Calculated properties

formula  space group  measured  theory  bulk modulus [GPa]
HfTiFe3Ga  R3m, No. 160  -  r2SCAN  142
VPd5  P4/mmm, No. 123  -  r2SCAN  182
VO2  P42/m, No. 84  VO2 (monoclinic M1, P21/c): bulk modulus 194 GPa (single crystal, 300 K, single-crystal XRD equation of state)  r²SCAN+U  235
Co4Rh7Zn2Ga6Ge  P4/mmm  -  r2SCAN  192
LiNiMnO4  Imma, No. 74  -  r²SCAN+U  139
TiV2O4  Pnma, No. 62  -  r²SCAN+U  119
rocksalt CsF  Fm-3m, No. 225  bulk modulus 23.5 GPa (NaCl structure, 298 K, adiabatic)  r2SCAN  26
SbAsTe2Se  Pnma, No. 62  -  r²SCAN+rVV10  25
VFeP  Pnma, No. 62  -  r2SCAN  226
Mn2CoGe2  Pnma, No. 62  -  r2SCAN  105
TiReO4  I41md, No. 109  -  r²SCAN+U  251
Bi3O2SeSCl  P4/nmm, No. 129  -  r²SCAN+rVV10  66
ReSi18N30H11  P1, No. 1  -  r2SCAN  100
LiBiSe2  P3m1, No. 156  -  r²SCAN+rVV10  39
KFe2P4  I4/mmm, No. 139  -  r2SCAN  92
SrAgTiNbO6  R3  -  r2SCAN  145